With GGA-PBEsol, we obtain for ordered In0.75Ga0.25P (Cm, monoclinic) a calculated smallest direct gap of 0.651 eV. Measurements on In0.75Ga0.25P (P63mc) find a band gap of 1.6 eV (nanostructure, 10 K, photoluminescence assigned to band-to-band emission).

Calculations on C2 P1 Ta3 (R32, rhombohedral) with GGA-PBEsol yield a density of 12.89 g/cm³, a mean distance to the nearest neighbour of 2.312 Å, a lattice constant a of 5.442 Å, a lattice constant c of 9.010 Å, a mean distance from P to its 6 nearest neighbours of 2.396 Å and a mean distance from C to its 6 nearest neighbours of 2.337 Å.

Calculations on a neutral P-site vacancy (V_{P}) (next to 6 Os and 3 Ti) in Os1 P1 Ti1 (P31m, trigonal) (27 atoms/cell) with GGA-PBEsol yield a mean outward shift of the defect site's first shell of neighbours of -0.138 Å and a largest shift of a host atom of 0.270 Å.

With PBE+D3(BJ), we obtain for a neutral Se-on-Mo antisite defect (Se_{Mo}) (next to 6 Se) in ordered MoSe1.5Te0.5 (P3m1, trigonal) (24 atoms/cell) a mean outward shift of the defect site's first shell of neighbours of 0.097 Å and a largest shift of a host atom of 0.218 Å.

Calculations on ordered Mg0.5Zn0.5O (110) (P4/mmm, tetragonal) (10.6 Å thin film) with HSE06@PBE yield a calculated smallest direct gap of 4.298 eV. When Mg0.5Zn0.5O (alloy, P63mc) is measured, the band gap is 4.5 eV (film).

With HSE06@PBE, we obtain for a neutral S-on-Se antisite in Pb2SSe (P4/nmm) (32-atom cell) a calculated widest gap near the Fermi level of 0.556 eV and a calculated gap between filled and empty levels of 0.556 eV. As measured, undoped PbS0.5Se0.5 (alloy, Fm-3m) has a band gap of 0.33 eV (300 K).

With CHGNet 0.3.0+D3(BJ) (machine-learned potential), we obtain for an ultrathin sheet of ordered WSe1.5S0.5 (Cm, monoclinic) (2-layer) a cleavage energy of 0.54 J/m².

Calculations on a neutral Ga-site vacancy (V_{Ga}) (site 3 of 3) in ordered In0.25Ga0.75P (R3m, rhombohedral) (32 atoms per supercell, pure elements as reference) with GGA-PBEsol yield a formation energy of 4.15 eV.

Calculations on ε-TiH2 (101) (10.1 Å thin film) with GGA-PBE yield a work function of 4.11 eV.

With GGA-PBE, we obtain for vacancy-ordered double perovskite Rb2SnBr6 (111) (6.4 Å thin film) an ionization potential of 6.43 eV.

With HSE06 hybrid DFT, we obtain for a sheet of SnGeSb4Te4Se4 (remark: doubtful: it includes the strain energy of another functional's geometry) an energy of mixing from SnGeSb4Te8 and SnGeSb4Se8 as such sheets of 16.85 meV/atom.

Calculations on rock-salt ScN (001) (6.8 Å thin film) with WC yield an electron affinity of 3.42 eV.